Compound & Symmetry & System & Theory & Remark & Result & experiment \\
\hline
Mg5 Pd6 Si1 & Cmmm, No. 65 & - & DFT-r2SCAN & - & average energy of a set of vacancies 0.97 eV & - \\
Cd5Te4S & R3m & - & DFT-r2SCAN & - & E_form -0.6 eV/atom & - \\
As1 O4 Pb1 Rb1 & Pnma, No. 62 & - & DFT-HSE06 & - & theoretical E_g 4.9 eV & - \\
Al1 Fe1 O3 (11-23) surface & R-3, No. 148 & - & DFT-r2SCAN & - & specific surface energy 1.5 J/m² & - \\
Bi2GeTe4 & R3m & - & r²SCAN+D4 & - & volume per atom 33 Å³ per atom & Bi2GeTe4 (R-3m): volume = 29.61 Å³/atom (diffraction) \\
In1 K3 P2 (141) surface & Ibam, No. 72 & - & DFT-r2SCAN & - & specific surface energy 0.3 J/m² & - \\
pyrochlore Lu2Ru2O7 & - & beryllium in an interstitial position & DFT-r2SCAN & - & change in cell volume induced by one extra beryllium atom 9.7 Å3; change in total cell magnetisation on addition of one beryllium atom 0.20 μ_B & - \\
magnesium sulphate & Cmcm, No. 63 & - & HSEsol & - & volume per atom 11 Å³ per atom & volume = 11.03 Å³/atom (300 K, diffraction) \\
As1 Te4 Y5 & I4/mmm, No. 139 & - & r²SCAN+rVV10 & - & volume per atom 28 Å³ per atom & - \\
N4 Y1 Zr5 & C2/m, No. 12 & isolated Sr impurity & DFT-r2SCAN & - & solution enthalpy ΔH_sol of strontium 1.96 eV; Sr solution enthalpy at saturation 1.96 eV; volume change per Sr solute atom 8.4 Å3 & - \\
Ca7Au3 & Pbca & (001) surface & DFT-r2SCAN & - & WF 2.8 eV & - \\
Co1 Cu1 Hf2 Sn2 (10-13) surface & P3m1, No. 156 & spin-unpolarized & DFT-r2SCAN & - & specific surface energy 1.8 J/m² & - \\
Au1 Cu1 Ga1 In1 Te4 (100) surface & I-4, No. 82 & - & r²SCAN+rVV10 & - & specific surface energy 0.7 J/m² & - \\
Ga7AlO12 & P-1 & - & DFT-HSE06 & or more & smallest HSE06-calculated vertical energy difference between the electron band and the next band near the CB edge 3 eV & - \\
Bi8 Ca8 In1 Se32 Y7 & C2/m, No. 12 & - & HSEsol & - & volumetric mass density 5.60 g/cm³; decomposition energy ΔE_d (compound minus competing phases) 32 meV per atom & - \\
La2YO3 & C2/m & (130) surface & r²SCAN+rVV10 & - & WF 2.8 eV & - \\
Ag2 Cd1 Ge1 Se2 Te2 & C2, No. 5 & neutral silver monovacancy, Ag-rich conditions & DFT-r2SCAN & - & defect formation enthalpy ΔH_f 0.5 eV & - \\
Bi2 Ge3 Se6 & R3m, No. 160 & - & r²SCAN+D4 & - & volume per atom 26 Å³ per atom & - \\
Ag4CdGe2S7 & Cc & - & r²SCANh & - & E_form -0.4 eV/atom & - \\
Cs1 N2 Nb1 & Fd-3m, No. 227 & - & DFT-HSE06 & - & theoretical E_g^dir 2.58 eV; theoretical E_g (with SOC) 2.56 eV & - \\
Cd1 Ge2 O5 & P-1, No. 2 & - & DFT-r2SCAN & - & volumetric mass density 6.21 g/cm³; decomposition energy ΔE_d (compound minus competing phases) 12 meV per atom; cohesive energy 4.55 eV/atom & - \\
B20 nickel monosilicide & P213, No. 198 & - & DFT-r2SCAN & - & meta-GGA (r2SCAN) adsorption energy for *O -0.45 eV; meta-GGA (r2SCAN) adsorption energy for *C 3.16 eV; E_ads(C) − E_ads(O) (r2SCAN) 3.61 eV & - \\
Ag1 N2 Ta1 & I-42d, No. 122 & - & DFT-r2SCAN & - & volumetric mass density 8.84 g/cm³; decomposition energy ΔE_d (compound minus competing phases) 294 meV per atom; cohesive energy 5.66 eV/atom & - \\
N1 V8 (001) surface & C2/m, No. 12 & - & DFT-r2SCAN & - & specific surface energy 2.8 J/m² & - \\